Experimentally, Sn (tetragonal, I41/amd) at ambient pressure has a = 5.832, c = 3.182 Å (powder, 298 K, X-ray diffraction). Experimentally, Sn (white, I41/amd) at ambient pressure has a density of 7298 kg/m³, or 7.298 g/cm³ (293 K). According to DFT (PBEsol), β-Sn (at 3 GPa) has a unit cell dimension a of 5.724 angstrom, a cell parameter along the c axis of 3.118 angstrom, a ρ of 7.719 g/cm3, a mean nearest-neighbour (NN) spacing of 2.966 angstrom, a shortest bond length from Sn to its first coordination sphere of 2.966 angstrom and a distance from tin to the furthest atom in its first coordination sphere of 3.118 angstrom.

At the DFT (PBEsol) level, rhombohedral ScIn3B3 [R3m] (+4.5% biaxial strain in the (0001) plane) shows a unit cell dimension a of 9.019 angstrom, a cell parameter along the c axis of 6.360 angstrom, a ρ of 4.691 g/cm3, a mean nearest-neighbour (NN) spacing of 2.053 angstrom, a shortest bond length from In to its first coordination sphere of 2.294 angstrom and a distance from indium to the furthest atom in its first coordination sphere of 2.471 angstrom.

At the DFT-LDA level, monoclinic ordered Mg0.375Zn0.625O [Pm] shows a unit cell dimension a of 7.555 angstrom, a length of lattice vector b of 3.224 angstrom, a cell parameter along the c axis of 7.555 angstrom, a ρ of 4.781 g/cm3, a mean nearest-neighbour (NN) spacing of 1.948 angstrom and a conventional unit cell angle β of 94.97 deg.

At the DFT (PBEsol) level, hexagonal TiMoN2 [P63/mmc] (-2% biaxial strain in the (0001) plane) shows a unit cell dimension a of 2.777 angstrom, a cell parameter along the c axis of 11.18 angstrom, a ρ of 7.644 g/cm3, a mean nearest-neighbour (NN) spacing of 2.117 angstrom, a shortest bond length from Ti to its first coordination sphere of 2.106 angstrom and a distance from titanium to the furthest atom in its first coordination sphere of 2.106 angstrom.

At the DFT (PBEsol) level, orthorhombic Si3GeSn2 [Imm2] (+2% uniaxial strain along [010]) shows a unit cell dimension a of 4.114 angstrom, a length of lattice vector b of 4.217 angstrom, a cell parameter along the c axis of 17.41 angstrom, a ρ of 4.336 g/cm3, a mean nearest-neighbour (NN) spacing of 2.505 angstrom and a shortest bond length from Si to its first coordination sphere of 2.416 angstrom.

At the DFT (r2SCAN) level, tetragonal ordered Hg0.2Zn0.8Te [I-4] shows a unit cell dimension a of 9.795 angstrom, a cell parameter along the c axis of 6.208 angstrom, a ρ of 6.135 g/cm3 and a mean nearest-neighbour (NN) spacing of 2.666 angstrom.

According to DFT (PBE), trigonal Ga2NP [P3m1] (-1.5% biaxial strain in the (0001) plane) has a unit cell dimension a of 3.499 angstrom, a cell parameter along the c axis of 5.939 angstrom, a ρ of 4.864 g/cm3, a mean nearest-neighbour (NN) spacing of 2.078 angstrom, a shortest bond length from Ga to its first coordination sphere of 1.977 angstrom and a distance from gallium to the furthest atom in its first coordination sphere of 2.379 angstrom.

Experiment gives HGaO2 (orthorhombic, Pnma) a density of 5.2 g/cm³. At the DFT (r2SCAN) level, β-HGaO2 shows a unit cell dimension a of 2.958 angstrom, a length of lattice vector b of 4.346 angstrom, a cell parameter along the c axis of 4.905 angstrom, a ρ of 5.411 g/cm3, a mean nearest-neighbour (NN) spacing of 1.381 angstrom and a shortest bond length from Ga to its first coordination sphere of 1.932 angstrom.

At the PBE+D3(BJ) level, trigonal ordered MoS1.5Se0.5 [P3m1] (+2.4% uniaxial strain along [1-100]) shows a unit cell dimension a of 3.233 angstrom, a cell parameter along the c axis of 12.19 angstrom, a ρ of 5.607 g/cm3, a mean nearest-neighbour (NN) spacing of 2.421 angstrom, a shortest bond length from S to its first coordination sphere of 2.397 angstrom and a distance from sulfur to the furthest atom in its first coordination sphere of 2.427 angstrom.

According to DFT (PBE), rhombohedral Hf5C2N3 [R-3m] has a unit cell dimension a of 3.243 angstrom, a cell parameter along the c axis of 39.63 angstrom, a ρ of 13.22 g/cm3 and a mean nearest-neighbour (NN) spacing of 2.276 angstrom.

According to PBE+D3(BJ), AlGa3B4N4As4 [P-6m2] has a unit cell dimension a of 6.564 angstrom, a cell parameter along the c axis of 6.670 angstrom, a ρ of 4.237 g/cm3 and a mean nearest-neighbour (NN) spacing of 1.888 angstrom.

At the DFT (PBEsol) level, rhombohedral Cs3InI3Br3 [R3m] (at 1 GPa) shows a unit cell dimension a of 8.744 angstrom, a cell parameter along the c axis of 20.00 angstrom, a ρ of 4.266 g/cm3, a mean nearest-neighbour (NN) spacing of 3.020 angstrom and a mean distance between the indium site and the 6 closest atoms of 2.755 angstrom.

As measured, CoFe (Pm-3m) has a = 2.86 Å (wairauite) and a density of 8.23 g/cm³ (wairauite, calculated from X-ray cell). At the DFT (PBE) level, B2 CoFe [Pm-3m] shows a unit cell dimension a of 2.845 angstrom, a ρ of 8.279 g/cm3 and a mean nearest-neighbour (NN) spacing of 2.464 angstrom.

In the lab, unstrained Ge3N4 (α, P31c) shows a = 8.202, c = 5.941 Å and a density of 5.25 g/cm³. At the DFT (PBE) level, α-Ge3N4 (-0.8% biaxial strain in the (0001) plane) shows a unit cell dimension a of 8.230 angstrom, a cell parameter along the c axis of 6.031 angstrom, a ρ of 5.143 g/cm3, a mean nearest-neighbour (NN) spacing of 1.845 angstrom, a shortest bond length from N to its first coordination sphere of 1.839 angstrom and a distance from nitrogen to the furthest atom in its first coordination sphere of 1.863 angstrom.

Experimentally, NaFeF3 (Cmcm) has a = 3.138, b = 10.209, c = 7.459 Å (300 K, diffraction, on the paper's own axes). At the DFT (PBE) level, orthorhombic NaFeF3 [Cmcm] shows a unit cell dimension a of 3.149 angstrom, a length of lattice vector b of 10.44 angstrom, a cell parameter along the c axis of 7.474 angstrom, a ρ of 3.673 g/cm3, a mean nearest-neighbour (NN) spacing of 2.142 angstrom and a shortest bond length from Na to its first coordination sphere of 2.333 angstrom.

According to DFT (PBEsol), trigonal Mo3Re7 [P3m1] (at 5 GPa) has a unit cell dimension a of 2.740 angstrom, a cell parameter along the c axis of 22.55 angstrom, a ρ of 18.02 g/cm3, a mean nearest-neighbour (NN) spacing of 2.708 angstrom, a shortest bond length from Mo to its first coordination sphere of 2.740 angstrom and a distance from molybdenum to the furthest atom in its first coordination sphere of 2.873 angstrom.